{"compound": "SrPBr", "space_group": "I4mm", "method": "MACE-MPA-0 (machine-learned potential)", "remark": "without LO-TO splitting", "ω_max(Γ) [cm-1]": 330}
{"compound": "VF2", "space_group": "P42/mnm", "system": "+1% biaxial strain in the (001) plane, other dimensions held", "method": "PBE+U", "remark": "without LO-TO splitting", "ω_max(Γ) [cm-1]": 459}
{"compound": "fluorite-type PtSn2", "space_group": "Fm-3m", "method": "DFT (PBEsol)", "remark": "without LO-TO splitting", "ω_max(Γ) [cm-1]": 152}
{"compound": "GaAs", "system": "under biaxial strain of +1.5% in the (001) plane", "method": "bond-order (force field)", "remark": "without LO-TO splitting", "ω_max(Γ) [cm-1]": 301, "observed": "unstrained GaAs (F-43m): highest zone-centre phonon = 268.2 cm⁻¹ (far-infrared ellipsometry)"}
{"compound": "CuAu-I ordered InGaAs2", "space_group": "P-4m2", "system": "+3% uniaxial strain along [110]", "method": "DFT (r2SCAN)", "remark": "without LO-TO splitting", "ω_max(Γ) [cm-1]": 239}
{"compound": "rhombohedral ordered ZnSe₀.₅Te₀.₅", "space_group": "R3m, #160", "system": "ε_biax = +1.5% in the (0001) plane, all other strains zero", "method": "Stillinger-Weber (force field)", "remark": "without LO-TO splitting", "ω_max(Γ) [cm-1]": 305}
{"compound": "orthorhombic Rh₃Cu", "space_group": "Pmmm, #47", "method": "DFT (PBEsol)", "remark": "without LO-TO splitting", "ω_max(Γ) [cm-1]": 253}
{"compound": "cubic antiperovskite Sr₃NSb", "method": "DFT (PBEsol)", "remark": "without LO-TO splitting", "ω_max(Γ) [cm-1]": 237}
{"compound": "monoclinic ScGaAl₂N₄", "space_group": "Cm, #8", "system": "under biaxial strain of +0.8% in the (010) plane", "method": "DFT (PBE)", "remark": "without LO-TO splitting", "ω_max(Γ) [cm-1]": 688}
{"compound": "ZnO", "system": "under 10 GPa pressure", "method": "DFT (PBE)", "remark": "without LO-TO splitting", "ω_max(Γ) [cm-1]": 558, "observed": "ZnO (P63mc) at ambient pressure: highest zone-centre phonon = 551.7 cm⁻¹ (single crystal, 10 K, inelastic neutron scattering)"}
{"compound": "orthorhombic InAlAsSb", "space_group": "Pmm2, #25", "method": "DFT (PBE)", "remark": "without LO-TO splitting", "ω_max(Γ) [cm-1]": 318}
{"compound": "trigonal ordered In₀.₅Ga₀.₅P", "space_group": "P3m1, #156", "system": "ε_biax = +1.6% in the (0001) plane, all other strains zero", "method": "MACE-MPA-0 (machine-learned potential)", "remark": "without LO-TO splitting", "ω_max(Γ) [cm-1]": 328, "observed": "unstrained In0.5Ga0.5P (alloy, F-43m): highest zone-centre phonon = 372 cm⁻¹ (infrared transmission)"}
{"compound": "tetragonal Mg₂PdAg", "space_group": "P4/mmm, #123", "method": "DFT (PBE)", "remark": "without LO-TO splitting", "ω_max(Γ) [cm-1]": 270}
{"compound": "anatase HfO₂", "space_group": "I4₁/amd, #141", "system": "under biaxial strain of -0.5% in the (001) plane", "method": "vdW-DF", "remark": "without LO-TO splitting", "ω_max(Γ) [cm-1]": 651, "observed": "unstrained HfO2 (P21/c): highest zone-centre phonon = 773 cm⁻¹ (Raman scattering)"}
{"compound": "rhombohedral ZnSnN₂", "space_group": "R3̄m, #166", "method": "PBE+D3(BJ)", "remark": "without LO-TO splitting", "ω_max(Γ) [cm-1]": 540}
{"compound": "WTiO4", "space_group": "I-4m2", "method": "PET-MAD-S 1.6 (machine-learned potential)", "remark": "without LO-TO splitting", "ω_max(Γ) [cm-1]": 616}
{"compound": "rhombohedral ordered CdS₀.₅Se₀.₅", "space_group": "R3̄m, #166", "method": "DFT (PBE)", "remark": "without LO-TO splitting", "ω_max(Γ) [cm-1]": 201}
{"compound": "tetragonal Li₆SiWSe₈", "space_group": "P4̄2m, #111", "method": "PET-OMAD-S (machine-learned potential)", "remark": "without LO-TO splitting", "ω_max(Γ) [cm-1]": 451}
{"compound": "tetragonal KYHf₂O₆", "space_group": "P4/mmm, #123", "method": "MACE-MPA-0 (machine-learned potential)", "remark": "without LO-TO splitting", "ω_max(Γ) [cm-1]": 813}
{"compound": "monoclinic AlB₄P₅", "space_group": "Cm, #8", "method": "PET-OMat-S (machine-learned potential)", "remark": "without LO-TO splitting", "ω_max(Γ) [cm-1]": 741}
{"compound": "Te-I", "system": "under biaxial strain of +2% in the (0001) plane", "method": "DFT (PBE)", "remark": "without LO-TO splitting", "ω_max(Γ) [cm-1]": 133, "observed": "unstrained Te (crystalline tellurium, P3121): highest zone-centre phonon = 142 cm⁻¹ (Raman scattering)"}
{"compound": "tetragonal TaWSe₈", "space_group": "P422, #89", "method": "PET-OMat-S (machine-learned potential)", "remark": "without LO-TO splitting", "ω_max(Γ) [cm-1]": 223}
{"compound": "CdI2-type HfSe₂", "system": "under biaxial strain of -1.6% in the (0001) plane", "method": "optB88-vdW", "remark": "without LO-TO splitting", "ω_max(Γ) [cm-1]": 228}
{"compound": "AlIn3", "space_group": "Pm-3m", "method": "DFT (PBEsol)", "remark": "without LO-TO splitting", "ω_max(Γ) [cm-1]": 145}
{"compound": "tetragonal Sc₂Se₂Te", "space_group": "I4̄m2, #119", "method": "DFT-LDA", "remark": "without LO-TO splitting", "ω_max(Γ) [cm-1]": 302}
{"compound": "CsCu4As3", "space_group": "P4/mmm", "method": "PET-OMat-S (machine-learned potential)", "remark": "without LO-TO splitting", "ω_max(Γ) [cm-1]": 210}
{"compound": "AgBF4", "space_group": "Cmcm", "method": "PET-MAD-S 1.6 (machine-learned potential)", "remark": "without LO-TO splitting", "ω_max(Γ) [cm-1]": 1051}
{"compound": "hexagonal AgCo", "space_group": "P6̄m2, #187", "method": "DFT (PBEsol)", "remark": "without LO-TO splitting", "ω_max(Γ) [cm-1]": 229}
{"compound": "orthorhombic NiSi", "space_group": "Pmmn, #59", "system": "under 8 GPa pressure", "method": "MACE-MPA-0 (machine-learned potential)", "remark": "doubtful: it relaxed to a cell whose proportions differ from the given one's by over 8%; without LO-TO splitting", "ω_max(Γ) [cm-1]": 368, "observed": "NiSi (Pnma): highest zone-centre phonon = 398 cm⁻¹ (film, Raman scattering at room temperature)"}
{"compound": "Co5Ni3Ge4", "space_group": "Pmm2", "method": "SevenNet-l3i5 (machine-learned potential)", "remark": "doubtful: it relaxed to a cell whose proportions differ from the given one's by over 8%; without LO-TO splitting", "ω_max(Γ) [cm-1]": 302}
{"compound": "cubic CdO", "space_group": "Fm3̄m, #225", "system": "ε_[110] = -0.8%, uniaxial", "method": "PET-OMat-S (machine-learned potential)", "remark": "without LO-TO splitting", "ω_max(Γ) [cm-1]": 241, "observed": "unstrained CdO (rocksalt, Fm-3m): highest zone-centre phonon = 262 cm⁻¹ (infrared measurements)"}
{"compound": "orthorhombic Hf₂SnGeO₈", "space_group": "Immm, #71", "method": "DFT (PBEsol)", "remark": "without LO-TO splitting", "ω_max(Γ) [cm-1]": 784}